TlHg3Sb2Br3 (Pbcm): theory against experiment

Volume
- calculated, r²SCAN+rVV10: 31.88 Å³/atom
- lab: 31.47 Å³/atom (diffraction)